DFT results

With DFT-PBEsol, we obtain for MnP-type palladium monosilicide a volume of 14.5 Å3/atom. In the lab, PdSi (Pnma) shows a volume of 14.51 Å³/atom (diffraction).